{"compound": "Co3 Fe4", "space_group": "R-3m", "system": "2.5 GPa", "method": "GGA-PBE", "relative volume variation [%]": -1.310}
{"compound": "Mo1 Se4 W1", "system": "sheet", "method": "PBE+SOC", "calculated energy band gap [eV]": 1.26}
{"compound": "Mn2GaAlGe2", "space_group": "P4mm", "system": "-2.4% biaxial strain in the (110) plane", "method": "LDA", "D(E_F) [states/eV per atom]": 0.812, "spin polarisation near the Fermi level [%]": -68.65, "maximum atom-resolved spin moment [Bohr magnetons]": 1.458}
{"compound": "Rb1 Te2 Y1", "space_group": "P63/mmc", "method": "r²SCAN", "mean atomic volume [Å³/atom]": 37.6}
{"compound": "Hg1 Te2 Zn1", "space_group": "R-3m", "method": "vdW-DF-cx", "mean atomic volume [Å³/atom]": 25.6}
{"compound": "O6 Pb1 Sr1 Ti2", "space_group": "I-42m", "system": "+0.5% (001) biaxial strain", "method": "PET-OMAD-S (machine-learned potential)", "mean atomic volume [Å³/atom]": 12.0}
{"compound": "Ag1 S3 Ta1", "space_group": "R3c", "method": "GGA-PBE", "enthalpy of formation [eV/atom]": -0.55}
{"compound": "1T-NbSe2", "space_group": "P-3m1", "system": "-1.5% biaxial strain in the (0001) plane", "method": "PBE+D3(BJ)", "mean atomic volume [Å³/atom]": 20.2, "expt.": "unstrained NbSe2 (P-6m2): volume = 21.56 Å³/atom (diffraction)"}
{"compound": "cubic LaAlO3", "space_group": "Pm-3m", "system": "-1% (111) biaxial strain", "method": "HSE03", "calculated energy band gap [eV]": 4.57, "expt.": "unstrained LaAlO3 (perovskite): band gap = 5.6 eV (d-state bandgap)"}
{"compound": "Al1 In1 N4 Sc2", "space_group": "I-4m2", "method": "GW (G0W0 from PBEsol)", "calculated energy band gap [eV]": 2.67}
{"compound": "Co3 Sn4 V4", "space_group": "P3m1", "system": "in the Co3Ni4Sn4 lattice", "method": "GGA-PBEsol", "remark": "doubtful: the run may have ended in a false, metastable or unconverged electronic or spin state", "magnetization M [μB/atom]": 0.04}
{"compound": "In8 S2 Se3 Te3", "space_group": "P3m1", "system": "+2.4% shear deformation between [11-20] and [0001]", "method": "PBE+D3(BJ)", "mean NN distance [Å]": 2.701, "shortest Se nearest-neighbour distance [Å]": 2.675, "longest Se bond length in the first coordination shell [Å]": 2.680}